Simulation summary

We ran hybrid DFT (HSE06) on NbMg₂N₃ (C2/c) and found that its calculated band gap is 1.29 eV.
In experiments on Sb2Te2Se (R-3m), the band gap is 0.34 eV (296 K, optical transmission). When tetradymite-type Sb₂Te₂Se (start: HSE06) is calculated with GW (G₀W₀@HSE06), the calculated band gap is 0.29 eV.
When AlLuO₃ perovskite is calculated with an optimally tuned hybrid with spin-orbit coupling, the calculated band gap is 8.89 eV.
When Ga₇Fe₈BTe₈O₄₈ (P3) is calculated with hybrid DFT (HSE06), the calculated band gap is 3.33 eV.
We ran an optimally tuned hybrid with spin-orbit coupling on Zn2Al2O5 (R3m) and found that its calculated band gap is 5.40 eV.
We ran rev-vdW-DF2 on Ta3Te2 (I4/mmm) and found that its calculated band gap is 0.00 eV.
In experiments on InSmO3 (Pnma), the band gap is 4.12 eV (orthorhombic perovskite, ceramic, diffuse reflectance spectroscopy). When orthorhombic InSmO₃ is calculated with hybrid DFT (HSE06) (remark: 4f levels left out), the calculated band gap is 4.27 eV.
When RuGa₂₀Sc₁₁O₄₈ (F222) is calculated with DFT (r2SCAN), the calculated band gap is 1.22 eV.
When SnSe (Pnma) is measured, the band gap is 0.9 eV (approximate). We ran hybrid DFT (HSE06) on NaCl-type SnSe (remark: without spin-orbit coupling) and found that its calculated band gap is 0.00 eV.
When HgMg₂₆Se₂₇ (Fm-3m) is calculated with hybrid DFT (HSE06), the calculated band gap is 2.14 eV.
When OsHf₁₅Ge₁₆ (Cm) is calculated with DFT-PBEsol, the calculated band gap is 0.00 eV.
When CoCrGe (P6₃/mmc) is calculated with DFT (r2SCAN), the calculated band gap is 0.00 eV.
When Bi₃La₁₂AsO₂₈ (C2/m) is calculated with r²SCANh, the calculated band gap is 2.75 eV.
When SnHgCu₂Te₂S₂ (Fmm2) is calculated with hybrid DFT (HSE06), the calculated band gap is 0.29 eV.
When ZrTi4N (C2/c) is calculated with DFT (r2SCAN), the calculated band gap is 0.00 eV.
We ran r²SCANh on SnCd₂GeP₄ (I-4) and found that its calculated band gap is 1.53 eV.
We ran r²SCAN+rVV10 on MgHg2Se3 (Cc) and found that its calculated band gap is 0.57 eV.
As measured, FeNbSb (F-43m) has a band gap of 0.41 eV (room-temperature FTIR reflectance). We ran r²SCANh on half-Heusler FeNbSb and found that its calculated band gap is 1.27 eV.
We ran HSEsol on Al₃₂Si₁₆Te₁₅Se (P-4) and found that its calculated band gap is 1.49 eV.
We ran HSE06+D3 on Cd₅OS₄ (I-4m2) and found that its calculated band gap is 1.82 eV.
When RhNi₂Hf (P4/mmm) is calculated with DFT (r2SCAN), the calculated band gap is 0.00 eV.
We ran r²SCANh on HgCd15Be8O24 (P1) and found that its calculated band gap is 1.77 eV.
We ran hybrid DFT (HSE06) on V₄BaO₉ (P2/c) and found that its calculated band gap is 2.73 eV.
When Al₄Mn₄Sc₃ (Immm) is calculated with DFT (r2SCAN), the calculated band gap is 0.00 eV.
We ran DFT (r2SCAN) on Zn₄CdTe₅ (I-4) and found that its calculated band gap is 1.63 eV.
We ran hybrid DFT (HSE06) on Li2CuSb (F-43m) and found that its calculated band gap is 0.94 eV.
Measurements on GaInTl2Te4 (alloy, I4/mcm) find a band gap of 0.88 eV (photocurrent spectrum). We ran r²SCAN+rVV10 on GaInTl₂Te₄ (I-42m) and found that its calculated band gap is 0.68 eV.
We ran DFT (r2SCAN) on RhRu₆₃ (Fmm2) and found that its calculated band gap is 0.00 eV.
We ran DFT (r2SCAN) on CuNiLaSi₂ (I-4m2) and found that its calculated band gap is 0.00 eV.
When K2NaInP2 (Ibam) is calculated with DFT (r2SCAN), the calculated band gap is 1.58 eV.
When RhSr₂BaO₅ (Immm) is calculated with TASK, the calculated band gap is 0.29 eV.
We ran DFT (r2SCAN) on Pt₆TaMg (P4/mmm) and found that its calculated band gap is 0.00 eV.